- Hf2ZrNbO8 (Pmm2): MACE-MPA-0 (machine-learned potential) mean atomic volume 11 Å³/atom
- ZnMg3O4 (Pm-3m), ε_biax = +2% in the (001) plane, all other strains zero: DFT-PBE average distance from each atom to its closest neighbor 2.136 Å, shortest O–X distance (X in the first shell) 2.136 Å, longest O bond length in the first coordination shell 2.179 Å
- GaInNAs (P3m1), (11-20) in-plane biaxial strain of -1%: DFT-PBEsol mean atomic volume 19 Å³/atom
- TiPbO3 (Amm2): DFT (LDA) calculated lowest direct bandgap 1.911 eV
- SnSi7 (P-43m): DFT-r2SCAN lowest zone-centre optic mode frequency (negative when imaginary) 106.2 cm-1
- Nb3Zr (P2/m): MACE-MPA-0 (machine-learned potential) G_VRH 21.21 GPa, Young's modulus (Voigt–Reuss–Hill average) 60.48 GPa, Poisson's ratio (Voigt–Reuss–Hill average) 0.426, longitudinal wave velocity of the polycrystalline aggregate 4.551 km s⁻¹, transverse sound velocity vt of the polycrystalline aggregate 1.636 km s⁻¹, Debye temperature from elastic wave velocities 206.0 K; vs experiment: Nb0.75Zr0.25 (alloy, Im-3m): Young's modulus 84.8 GPa (polycrystal, 300 K, 0.25 mm wire); Nb0.75Zr0.25 (alloy, bcc, Im-3m): Debye temperature 246 K (calorimetric)
- rock-salt BaTe (Fm-3m): GW (G0W0@PBE) calculated lowest direct bandgap 2.941 eV
- Cs2YAgF6 (Fm-3m), +3% biaxial strain in the (110) plane: DFT-PBE conduction-band effective mass 0.58 mₑ
- Hg2Zn2Se3Te (Pm), pressurized to 8 GPa: DFT-PBEsol density ρ 8.332 g cm⁻³, average distance from each atom to its closest neighbor 2.442 Å, shortest Te–X distance (X in the first shell) 2.579 Å, longest Te bond length in the first coordination shell 2.781 Å, change in cell volume -16.69 %
- fcc Nb: GFN1-xTB (tight binding) (remark: doubtful: the cell is unstable against strain in DFT) second-order elastic constant C11 31.86 GPa, second-order elastic constant C12 114.8 GPa, second-order elastic constant C44 -32.14 GPa
- Sr2FeO3Cl (P4/nmm), spins ferromagnetic: DFT-PBEsol maximum atom-resolved spin moment 3.495 Bohr magnetons; vs experiment: Sr2FeO3Cl (P4/nmm): ordered moment 3.93 μB (for Fe, at 4 K, by neutron diffraction, on a powder)
- CuSe (Cmcm), (001) in-plane biaxial strain of -0.8%: vdW-DF-C09 mean atomic volume 19 Å³/atom; vs experiment: unstrained CuSe (P63/mmc): volume 19.31 Å³/atom (diffraction)